Task: estimate the PBE result for the (100) surface plane of rutile (titanium dioxide) (d$_{slab}$ = 11.5 Å).
Answer: ionization potential 7.66 eV
Experiment gives TiO2 (P42/mnm) an ionisation energy of 7.57 eV (single crystal, (001) face, UPS work function plus XPS valence-band edge).

Q: What does HSE03 give for a (11-20) film of InAlP2 (about 8 Å thick ({110} on the underlying cubic axes), with Sb for the outermost P)?
A: The ionization potential is 5.46 eV.

Task: estimate the LAK result for the (111) surface of Cs2GeCl6 in Fm-3m (5.7 Å film).
Answer: ionization potential 6.99 eV

Q: What does optB88-vdW give for the (010) surface plane of Al1 Ga1 In1 P3 in Imm2, #44 (d$_{slab}$ = 8.0 Å)?
A: The ionization potential is 5.45 eV.